ordered NbMo₀.₅W₀.₅SSe₃ (#6), 2 + 2 superlattice | r²SCAN+rVV10 | mean bond length at the W site for 6-fold coordination: 2.521 angstrom | mean bond length at the Mo site for 6-fold coordination: 2.521 angstrom
PtPdSiGe (#26), 1 + 1 superlattice | DFT-PBE | V/N: 16.0 Å^3/atom
ordered RbLiSe₀.₅S₀.₅ (#11), 4 + 4 superlattice | PET-OMat-S (machine-learned potential) | formation energy per atom: -1.19 eV/atom
CsRbBr2 (P4/mmm), 2 + 2 superlattice | DFT (r2SCAN) | m_e*: 0.34 m0
NiCoSi (#62) | PET-OMat-S (machine-learned potential) | formation energy per atom: -0.50 eV/atom
Ba4BiSb (P4/mmm), 2 + 2 superlattice | PET-OMAD-S (machine-learned potential) | V/N: 42.2 Å^3/atom
ScSbSe₂Te, freestanding sheet | DFT (LDA) (remark: doubtful) | conduction band minimum below the vacuum level: 4.30 eV
TiMo2RuC2 (Imm2) | LAK (remark: doubtful: it includes the strain energy of another functional's geometry) | formation energy per atom: -0.17 eV/atom
Ba₂AgAuBi₂ (#187), 1 + 1 superlattice | optB88-vdW | V/N: 33.2 Å^3/atom
Sb₂SeTe₂, freestanding sheet | HSE06@PBE (remark: doubtful) | E_vac − E_VBM: 4.99 eV
ordered W₀.₅Mo₀.₅STe (#156) | GW (G0W0 from PBE) | calculated E_g: 0.78 eV
manganese arsenide (#62) | WC | calculated E_g: 0.00 eV [expt.: MnAs (P63/mmc): band gap = 0 eV (metallic, no gap)]
ordered CsI₀.₅Br₀.₅ (#123), 1 + 1 superlattice | DFT-PBEsol | m_e*: 0.30 m0
CoPtCu2 (P4mm) | DFT-PBE | mass per unit volume: 12.39 g/cc | ⟨d_NN⟩: 2.555 angstrom | lattice parameter a: 2.695 angstrom | unit-cell parameter c: 7.034 angstrom | mean bond length at the Pt site for 12-fold coordination: 2.665 angstrom
alpha-magnesium | DFT-PBEsol (remark: doubtful) | V/N: 22.5 Å^3/atom [expt.: volume = 23.24 Å³/atom (diffraction)]
Bi₂Te₂Se, freestanding sheet, two layers, parallel, Te over Se | hybrid DFT (HSE06) | calculated E_g: 0.80 eV
CuAu-ordered GaSb₀.₅As₀.₅, 1 + 1 superlattice | DFT-PBE (remark: doubtful: the k-mesh, or the interpolation on it, may be too coarse) | compression modulus: 51 GPa
TiRuPtCu (Pmmm) | SevenNet-l3i5 (machine-learned potential) (remark: doubtful: it relaxed to a cell whose proportions differ from the given one's by over 8%) | V/N: 14.3 Å^3/atom
GeZrO4 (Pc) | DFT (r2SCAN) (remark: doubtful: it includes the strain energy of another functional's geometry) | formation energy per atom: -2.78 eV/atom
cubic trivanadium silicide | MACE-MPA-0 (machine-learned potential) | V/N: 12.7 Å^3/atom [expt.: volume = 13.30 Å³/atom (diffraction)]
MgSn2I6 (P-31m) | PET-OMat-S+D3(BJ) (machine-learned potential) | compression modulus: 27 GPa
antimony telluride, freestanding sheet, two layers, turned 180°, Te over Sb | DFT (r2SCAN) (remark: doubtful) | conduction band minimum below the vacuum level: 4.15 eV
YTaSi2 (Pmc21) | DFT (r2SCAN) | density of states within about 0.4 eV of the Fermi energy: 0.301 states/eV per atom
In2GaAsPSb (Pm), 1 + 1 superlattice | PET-OMat-S (machine-learned potential) | V/N: 28.8 Å^3/atom
ordered In₀.₅Ga₀.₅Se₀.₅Te₀.₅, freestanding sheet, two layers, parallel, Se over a hollow | PET-OMAD-S+D3(BJ) (machine-learned potential) | interlayer binding energy E_b of the two sheets: 0.497 J/m2
ferroelectric lithium niobate (#161) | DFT-PBE | lattice parameter a: 5.183 angstrom | unit-cell parameter c: 14.00 angstrom | mass per unit volume: 4.523 g/cc | ⟨d_NN⟩: 1.923 angstrom | mean bond length at the Li site for 6-fold coordination: 2.171 angstrom [expt.: a = 5.148, c = 13.863 Å (hexagonal axes), density = 4.7 g/cm³ (single crystal, Li-deficient)]
ZrCl, sheet, two layers, turned 180°, Cl over Cl | DFT (LDA) | electron work function: 4.06 eV
NiPtAg₂Cu₄ (#123), 1 + 1 superlattice | DFT-PBEsol | mass per unit volume: 11.57 g/cc | ⟨d_NN⟩: 2.552 angstrom | lattice parameter a: 4.283 angstrom | unit-cell parameter c: 5.663 angstrom | mean bond length at the Pt site for 14-fold coordination: 2.754 angstrom | mean bond length at the Ni site for 14-fold coordination: 2.720 angstrom
bismuth selenide, freestanding sheet | hybrid DFT (HSE06) | calculated E_g: 1.50 eV
Ag₂InSn (#13), 2 + 2 superlattice | DFT-PBE | density of states within about 0.4 eV of the Fermi energy: 0.334 states/eV per atom
WTe2, sheet, two layers, turned 180°, Te over W | DFT (r2SCAN) | conduction band minimum below the vacuum level: 3.63 eV
TiWAlC (#186) | MS2 | density of states within about 0.4 eV of the Fermi energy: 0.403 states/eV per atom